Comparing methods with experiment: lattice constant a

### Rb3ScCl6 (Fm-3m)
| source | value | notes |
|---|---|---|
| r2SCAN | 11.07 Å | calculated |
| expt. | 10.687 Å | 293 K, diffraction |

### BaSn3 (P63/mmc)
| source | value | notes |
|---|---|---|
| LDA | 7.141 Å | calculated |
| r2SCAN | 7.367 Å | calculated |
| PBEsol | 7.217 Å | calculated |
| expt. | 7.254 Å | hexagonal Ni3Sn type, 300 K, X-ray diffraction |

### C15 YbNi2
| source | value | notes |
|---|---|---|
| PBEsol | 7.001 Å | calculated |
| expt. | 7.092 Å | cubic MgCu2 type Laves phase, single crystal, powder XRD |

### TlCuF3 (I4/mcm)
| source | value | notes |
|---|---|---|
| r2SCAN | 6.021 Å | calculated |
| expt. | 6.083 Å | tetragonal distorted perovskite |

### NaAuF6 (R-3)
| source | value | notes |
|---|---|---|
| r2SCAN | 7.297 Å | calculated |
| expt. | 5.237 Å | powder XRD |

### ZnCr2O4 (Fd-3m)
| source | value | notes |
|---|---|---|
| r2SCAN | 8.322 Å | calculated |
| PBEsol | 8.265 Å | calculated |
| LDA | 8.163 Å | calculated |
| HSE06 | 8.321 Å | calculated |
| PBE | 8.381 Å | calculated |
| LAK | 8.409 Å | calculated |
| rev-vdW-DF2 | 8.329 Å | calculated |
| PBE0 | 8.319 Å | calculated |
| expt. | 8.321 Å | spinel |
| expt. | 8.313 Å | spinel |

### vacancy-ordered double perovskite Rb2PdCl6 (Fm-3m)
| source | value | notes |
|---|---|---|
| PBEsol | 9.837 Å | calculated |
| r2SCAN | 9.94 Å | calculated |
| PBE | 10.18 Å | calculated |
| expt. | 9.87 Å | cubic |

### ErCo4B (P6/mmm)
| source | value | notes |
|---|---|---|
| PBE | 4.976 Å | calculated |
| expt. | 4.968 Å | CeCo4B type, 298 K |
| expt. | 4.979 Å | - |